DFT results

formula  symmetry  system  theory  remark  result  expt.
Ca4P2O  I4/mmm  -  HSEsol  -  computed band gap 1.99 eV  -
Ca2NF  R-3m  -  DFT (r2SCAN)  -  density 3.072 g/cm³; mean distance to the nearest neighbour 2.436 Å; lattice constant a 3.519 Å; lattice constant c 17.11 Å; mean distance from the Ca site to its 6 nearest neighbours 2.486 Å  -
tetragonal Na2TeCl4I2  #87  -  DFT (r2SCAN)  without LO-TO splitting  highest zone-center phonon 273 cm-1  -
cubic AgNiMg2  #225  -  BEEF-vdW  -  density of states within about 0.2 eV of the Fermi level 0.446 states/eV per atom; mean Fermi velocity 7.862 10⁵ m/s; shear modulus (Hill average) 28.99 GPa; Young's modulus (Hill average) 76.52 GPa; elastic constant C11 87.92 GPa; elastic constant C12 62.25 GPa  -
tetragonal NiRh2InC  #123  -  hybrid DFT (HSE06)  -  computed band gap 0.00 eV  -
orthorhombic LaGe5  #71  -  hybrid DFT (HSE06)  -  volume 21.0 Å³/atom  -
trigonal Ta2SrO6  #162  -  MN12-L  -  computed smallest direct gap 5.132 eV  Ta2SrO6 (orthorhombic, Pnma): band gap = 4.4 eV
tetragonal AuZr2Y  #99  -  MACE-MPA-0 (machine-learned potential)  -  bulk modulus 77 GPa  -
orthorhombic NiCo5Pd2Ge4  #42  -  MGGAC  -  density of states within about 0.4 eV of the Fermi level 0.366 states/eV per atom; spin polarisation near the Fermi level -34.62 %; largest spin moment on one atom 1.550 μB  -
LiMgPtBi  F-43m  -  DFT-PBEsol  without LO-TO splitting  highest zone-center phonon 296 cm-1  -
Cs3RbAu2Bi2  Pm  -  DFT-PBEsol  -  formation energy -0.41 eV/atom  -
tetragonal In2PBi  #122  -  DFT-PBEsol  -  formation energy -0.04 eV/atom  -
rhombohedral ordered AlAs0.2Sb0.8  #160  +2.25% shear strain between [0001] and [11-20]  MACE-MPA-0 (machine-learned potential)  -  energy relative to the unstrained cell 1.029 meV/atom; shear stress 0.513 GPa  -
monoclinic SnSi2  #12  -  DFT-PBEsol  -  volume 24.2 Å³/atom  -
cubic ordered RuGa0.5Al0.5  #225  -  PET-OMAD-S (machine-learned potential)  -  volume 13.2 Å³/atom  -
orthorhombic MoP2  #36  +2.25% shear strain between [001] and [010]  DFT-PBEsol  doubtful  resistivity at 300 K 40.9 μΩ cm  unstrained MoP2 (orthorhombic Cmc21): resistivity = 25.78 μΩ cm (single crystal, 300 K, four-probe resistivity)
tetragonal ordered Ba0.5Sr0.5WO4  #119  -  WC  -  electron effective mass 1.07 m_e  -
Fe2Co3Ni  P4mm  -  r²SCAN+rVV10  -  formation energy -0.02 eV/atom  -
Hf2NiAu  P4mm  -  hybrid DFT (HSE06)  -  computed band gap 0.00 eV  -
tetragonal In2Mg6O  #123  -  MACE-MPA-0 (machine-learned potential)  -  bulk modulus 45 GPa  -
tetragonal Fe2YSi2  #139  -  PBEsol+DMFT  -  largest lasting moment of a d shell in the paramagnet 0.371 μB; largest instantaneous moment of a d shell 1.706 μB; mass enhancement of the quasiparticles 1.424  -
rhombohedral Ag3K3Sb2  #166  -  OFR2  -  formation energy -0.36 eV/atom  -
LaAuPdGe2  I-4m2  -  DFT (r2SCAN)  -  resistivity from phonons at 300 K (in the basal plane) 28.75 μΩ cm; resistivity from phonons at 300 K (along c) 13.37 μΩ cm; electron-phonon coupling constant λ 0.518; electrons' mean free path at 300 K 6.941 nm  -
hexagonal CoTiGe  #189  -3.6% uniaxial strain along [11-20], other dimensions held  optB88-vdW  -  magnetic moment 0.02 μB/atom  -